DFT results

1. Hf1 Se4 Si1 [P-4m2, No. 115]: PBE heat of formation -0.48 eV atom⁻¹
2. MoAl4 [Immm], at 2 GPa: PBEsol length of lattice vector a 4.246 Å, lattice parameter b 5.513 Å, c-axis length 7.360 Å, volumetric mass density 3.930 g/cc, average nearest-neighbour interatomic distance 2.512 Å, ⟨d⟩ from the Al site to its 7 NNs 2.643 Å [measured: MoAl4 (Cm) at ambient pressure: density = 4.287 g/cm³ (X-ray)]
3. Mo3 S8 V1 [Imm2, No. 44]: r2SCAN+rVV10 electronic density of states near the Fermi level (within about 0.4 eV) 0.230 states/eV per atom
4. Si1 Sn1 [P6₃mc, No. 186]: PET-MAD-S 1.6 (machine-learned potential) volume 27.4 A^3/atom
5. Hg3 Se1 Te2 [C222₁, No. 20]: r2SCAN heat of formation -0.20 eV atom⁻¹
6. HgIn2Te4 [Aem2]: PBEsol heat of formation -0.25 eV atom⁻¹
7. Mo2 Se3 Te1 [P3m1, No. 156], under biaxial strain of +1.2% in the (0001) plane: PBE+D3(BJ) volume 21.2 A^3/atom
8. B1 In1 N2 [P-4m2, No. 115], under uniaxial strain of +1.5% in the [110] direction, other dimensions fixed: PBE average nearest-neighbour interatomic distance 1.802 Å, minimum distance from B to its nearest neighbors 1.689 Å, longest B bond length in the first coordination shell 1.689 Å
9. Al1 Co1 [P3m1, No. 156]: PBE electronic density of states near the Fermi level (within about 0.2 eV) 0.886 states/eV per atom, average Fermi velocity 2.449 10⁵ m/s, spin polarisation in the vicinity of the Fermi level -48.16 %, largest local magnetic moment (spin contribution) 1.380 μ_B
10. Nb1 S7 Se1 W3 [P3m1, No. 156], +2% biaxial strain in (0001), no Poisson relaxation: r2SCAN+D3(BJ) E_strain 12.63 meV atom⁻¹, direction-averaged in-plane stress σip (positive for tension) 5.372 GPa
11. Mg3 S7 Se1 Zn5 [P3m1, No. 156]: PET-OMat-S (machine-learned potential) volume 21.7 A^3/atom
12. Al7N2P3As2 [Cm]: PBEsol0 computed Eg 2.24 eV
13. C2 Hf1 Ta1 [Cm, No. 8], under biaxial strain of -3% in the (001) plane: PBE electronic density of states near the Fermi level (within about 0.4 eV) 0.252 states/eV per atom, E_strain 46.68 meV atom⁻¹, direction-averaged in-plane stress σip (positive for tension) -22.16 GPa
14. A15 V3Ga [Pm-3n], +1.8% shear strain between [001] and [110]: SevenNet-0 (machine-learned potential) E_strain 0.647 meV atom⁻¹, shearing stress (τ) 0.838 GPa
15. HfSiO4 [Cmmm], at 6 GPa: PBE me* 0.53 m_0
16. Bi1 K2 S6 Ta1 [P4/mmm, No. 123]: SevenNet-0 (machine-learned potential) heat of formation -0.61 eV atom⁻¹
17. Dy1 O6 Pb1 Sb1 Sr1 [F-43m, No. 216]: PBE heat of formation -2.19 eV atom⁻¹
18. Cd6S5Se [P3m1], -0.8% biaxial strain in the (10-10) plane: PBEsol hole effective mass (harmonic mean over directions) 0.345 m_0, E_strain 0.908 meV atom⁻¹, direction-averaged in-plane stress σip (positive for tension) -0.632 GPa
19. Ba1 Ni1 O6 Sr1 W1 [F-43m, No. 216]: PBEsol largest local magnetic moment (spin contribution) 1.577 μ_B
20. Pt: optB86b-vdW C44 73.05 GPa, polycrystalline Poisson's ratio ν (Hill average) 0.394, polycrystalline P-wave velocity 4.080 km/s, polycrystalline transverse sound velocity 1.709 km/s, θD^el 231.4 K [measured: C44 = 76.5 GPa (single crystal, 300 K), Poisson's ratio = 0.39 (298 K, annealed), longitudinal speed of sound = 4.08 km/s (polycrystal), transverse speed of sound = 1.67 km/s (polycrystal, 293 K), Debye temperature = 233 K (calorimetric)]
21. Al2 As3 Sc1 [P-6m2, No. 187], using the ScAl₂P₃ cell parameters: PBE electronic density of states near the Fermi level (within about 0.2 eV) 0.225 states/eV per atom
22. Mo1 P1 [P-6m2, No. 187], uniaxial [0001] strain of -2.4%: PBEsol volume 14.2 A^3/atom [measured: unstrained Mo1 P1 (P-6m2): volume = 14.35 Å³/atom (diffraction)]
23. Ba1 Hf2 O6 Sr1 [Fm-3m, No. 225], under biaxial strain of -1% in the (111) plane: PBE length of lattice vector a 8.338 Å, volumetric mass density 7.771 g/cc, average nearest-neighbour interatomic distance 2.254 Å, minimum distance from Hf to its nearest neighbors 2.084 Å, longest Hf bond length in the first coordination shell 2.084 Å, strain along the (111) plane normal 0.776 %
24. Cr2 Mn1 O6 Ti1 [R3, No. 146]: PET-OMat-S (machine-learned potential) (remark: without LO-TO splitting) highest phonon wavenumber at q = 0 (without LO–TO splitting) 690 cm⁻¹